Simulation summary

trigonal antimony triiodide by MS2 => enthalpy of formation -0.33 eV per atom; vs experiment: formation enthalpy -23 kcal/mol (BiI3 type, 298 K)
orthorhombic LiMgVO$_{4}$ (Cmcm) by r2SCAN+rVV10 => lattice parameter a 5.604 angstrom, lattice constant b 8.544 angstrom, unit-cell parameter c 6.194 angstrom; vs experiment: a = 5.628, b = 8.612, c = 6.238 Å (293 K, diffraction, on the paper's own axes)
orthorhombic EuBiW$_{2}$O$_{9}$ (Pnma) by PBE => V/N 14.6 Å³ per atom; vs experiment: volume 13.99 Å³/atom (293 K, diffraction)
LiNiPO4 (Pnma) by PBE => V/N 10.1 Å³ per atom; vs experiment: volume 9.81 Å³/atom (diffraction)
monoclinic Hg$_{3}$Se$_{2}$Br$_{2}$ (C2/m) by HSE06 => enthalpy of formation -0.50 eV per atom
FeOCl (Pmmn) by PBEsol => V/N 16.4 Å³ per atom; vs experiment: volume 16.47 Å³/atom (diffraction)
CsCl-type thallium(I) chloride by PET-OMat, harmonic, on a structure that the potential relaxed and DFT didn't (remark: too near zero to be told from an imaginary frequency) => TO phonon frequency at Γ 17.1 1/cm; vs experiment: zone-centre TO phonon 63 cm⁻¹ (infrared reflectivity oscillator fit)
rhombohedral Bi$_{2}$MnTe$_{4}$ (manganese bismuth telluride) (R$\bar{3}$m) by optB86b-vdW => m$_{spin}$(Mn) 4.22 μB; vs experiment: ordered moment 4.04 μB (for Mn, 10 K, neutron powder diffraction)
Fe2P-type Pt$_{2}$Ge (P$\bar{6}$2m) by PET-MAD (a learned potential that was trained on r2SCAN), at its own relaxed structure and not DFT's => V/N 15.6 Å³ per atom
orthorhombic iron disilicide by r2SCAN0 => Debye temp. 750 K; vs experiment: Debye temperature 613 K (calorimetric)
orthorhombic Cs$_{2}$ZnGe$_{3}$Se$_{8}$ (P2$_{1}$2$_{1}$2$_{1}$) by BLYP (remark: it relaxed far from the starting structure) => enthalpy of formation -0.67 eV per atom
trigonal Rb$_{2}$ZrF$_{6}$ (rubidium hexafluorozirconate) (P$\bar{3}$m1) by PBEsol => calculated band gap 6.99 eV